Computed values

Formula  Space group  System  Method  Remark  Calculated band gap [eV]  experimental value
PbSnO3  I4/mcm  -  DD-PBE0  -  2.96  PbSnO3 (Fd-3m): band gap = 2.8 eV (powder, UV-vis diffuse reflectance)
monoclinic NiTi₂S₄  C2/m  -  HISS  -  0.00  -
double perovskite Ba₂MgUO₆  -  -  r2SCAN+SOC  -  2.02  -
tetragonal KAu₂P  I4̄2d  biaxial ε_∥ = -1.5%, (001) plane  TPSS  -  0.65  -
monoclinic VMo₃S₇Se  Cm  -  HSE06+D3(BJ)  -  0.00  -
rhombohedral Ti₂SSeTe₂  R3m  -  GAM  doubtful: the gap is so narrow that the bands may be crossed or inverted  0.07  -
tetragonal Ba₂ZrSnO₆  P4/mmm  -  HISS  -  6.12  BaZr0.5Sn0.5O3 (alloy, Pm-3m): band gap = 4.2 eV (UV-vis diffuse reflectance at room temperature)
tetragonal K₂SrTa₂O₇  I4/mmm  -  MS2  -  2.25  band gap = 3.8 eV (powder, diffuse reflectance)